DFT results

When Ba3Zn2P4 (space group C2/m) is calculated with AM05, the E_f is -0.85 eV per atom. We ran r²SCAN on the Bi_Sb defect in CuSbS (space group Pnma) (1 of 8 replaced) and found that its substitution energy E_sub is 0.15 eV. When the (10-10) facet of YPtSn (space group P-62m) (thickness t = 19.3 Å) is calculated with SOGGA, the electronic DOS in a window of about ±0.2 eV centered on the Fermi energy is 0.471 states/eV per atom. We ran r²SCAN on the neutral Rb_i defect in Rb3PoH (space group R-3m) (supercell size: 35 atoms) (remark: doubtful: the moment doesn't fit the electron count, so bands are partly filled on this k-mesh) and found that its M_tot per cell is 0.750 μ_B and its largest on-site spin moment is 0.101 μ_B. When Ca4Zn3In (space group I4/mmm) is calculated with LDA (remark: doubtful: it includes the strain energy of another functional's geometry), the E_f is -0.25 eV per atom. We ran PET-OMat-S (machine-learned potential) on Ca3Zn2Si4 (space group C2/m) and found that its E_f is -0.44 eV per atom. We ran LDA on a (0001) film of Fe2Co3 (about 8 Å thick ({111} on the underlying cubic axes), with Pd for the outermost Co) and found that its work function φ is 4.77 eV. We ran r²SCAN on La3PdGe3 (space group Imm2) and found that its electronic DOS in a window of about ±0.4 eV centered on the Fermi energy is 0.676 states/eV per atom. We ran PBEsol on S substituting for Se in TaNbSe8 (space group P422) (12.5% S) and found that its electronic DOS in a window of about ±0.4 eV centered on the Fermi energy is 0.266 states/eV per atom. We ran N12 on the neutral Ir_i defect in Sr2IrCu3Ga4 (space group P-4m2) (supercell size: 30 atoms) and found that its electronic DOS in a window of about ±0.4 eV centered on the Fermi energy is 0.469 states/eV per atom. When Au4Sn2Bi3 (space group C2/m) is calculated with PET-OMAD-S (machine-learned potential) (remark: doubtful: it relaxed to a cell whose proportions differ from the given one's by over 8%), the cell volume per atom is 24.2 Å³ per atom. We ran HSE06 on the (010) facet of Li2TlCl3 (space group Immm) (thickness t = 10.2 Å) and found that its specific surface energy is 0.10 J/m2. When manganese monoxide (space group P42/mmc) is calculated with LDA+U, the electronic DOS in a window of about ±0.4 eV centered on the Fermi energy is 0.460 states/eV per atom, the spin polarisation in the vicinity of the Fermi level is 22.18 % and the largest on-site spin moment is 4.069 μ_B. Experiment gives MnO (Fm-3m) an ordered moment of 5 μB (for Mn, neutron diffraction). When Hf2ScNb5C8 (space group P1) (short dopant–dopant distance) is calculated with r²SCAN, the electronic DOS in a window of about ±0.4 eV centered on the Fermi energy is 0.281 states/eV per atom and the E(pair) − E(isolated defects) is -0.087 eV. We ran HSE06 on Ca2CrN3 (space group P-1) and found that its cell volume per atom is 13.5 Å³ per atom. Experimentally, it has a volume of 13.78 Å³/atom (173 K, diffraction). We ran PBEsol on RbMn4CrS8 (space group Cm) and found that its E_f is -0.75 eV per atom. We ran r²SCAN on a neutral S-on-Se antisite (site 2 of 3) in Zn4SSe3 (space group Cm) (32-atom cell, from the pure elements) and found that its energy of formation is -0.28 eV. When AlB2As3 (space group P3m1) is calculated with LDA, the theoretical largest energy gap near the Fermi level is 0.262 eV and the theoretical HOMO-LUMO energy gap ΔE_HL is 0.262 eV. When the neutral As_Nb defect in AsNbO4 (space group Pc) (24-atom supercell, referenced to the pure elements) is calculated with LDA (remark: doubtful: it includes the strain energy of another functional's geometry), the energy of formation is 6.39 eV. When the (11-20) facet of SrPb2Te3 (space group P-3m1) (thickness t = 9.2 Å) is calculated with r²SCAN, the IP is 4.79 eV. When W2MoVSe8 (space group Pmm2) is calculated with r2SCAN+rVV10, the a is 3.306 Å, the lattice parameter b is 12.93 Å and the c is 5.737 Å. We ran TM on the Co_Mg defect in rock-salt magnesium selenide (space group Fm-3m) (1 of 27 replaced) (remark: doubtful: the moment doesn't fit the electron count, so bands are partly filled on this k-mesh) and found that its M_tot per cell is 2.834 μ_B and its largest on-site spin moment is 2.319 μ_B. When Ca2AlF8 (space group C2/m) is calculated with PBEsol, the electronic DOS in a window of about ±0.4 eV centered on the Fermi energy is 1.067 states/eV per atom, the shear modulus (VRH average) is 26.93 GPa, the aggregate Young's modulus Y (VRH) is 71.88 GPa, the Poisson's ratio (Voigt–Reuss–Hill average) is 0.335, the v_L (polycrystal) is 5.909 km s⁻¹ and the polycrystalline shear wave velocity is 2.945 km s⁻¹. We ran PBEsol on the neutral Pd_Sn defect in Pd2AuSn (space group P4/mmm) (supercell size: 32 atoms) and found that its electronic DOS in a window of about ±0.4 eV centered on the Fermi energy is 0.429 states/eV per atom. When the (010) facet of SrPdNiGa5 (space group Imm2) (thickness t = 7.1 Å) is calculated with HSE06, the theoretical bandgap energy is 0.00 eV. We ran HSE06 on Ta2MoGe2Si4 (space group C2) (remark: doubtful: it includes the strain energy of another functional's geometry) and found that its E_f is -0.39 eV per atom. We ran r²SCAN on HfTiNi2 (space group R-3m) and found that its electronic DOS in a window of about ±0.2 eV centered on the Fermi energy is 0.620 states/eV per atom and its mean Fermi velocity ⟨v_F⟩ is 2.530 10⁵ m/s. When the neutral Cu_Ni defect in CuCoNiS4 (space group Imma) (supercell size: 28 atoms) is calculated with PBEsol, the electronic DOS in a window of about ±0.4 eV centered on the Fermi energy is 0.506 states/eV per atom. When Ag3Cu2Al (space group P3m1) is calculated with r²SCAN, the a is 2.833 Å and the c is 13.11 Å. When Ta2NbB4 (space group P1) is calculated with PBEsol, the E_f is -0.84 eV per atom. We ran WC on the Re_Ga defect in TlSe-type InGaTe2 (1 of 8 replaced) (remark: doubtful: it includes the strain energy of another functional's geometry) and found that its substitution energy E_sub is 3.37 eV. When the (11-20) facet of Sc2In2S (space group R-3m) (thickness t = 8.7 Å) is calculated with HSE06, the work function φ is 3.06 eV.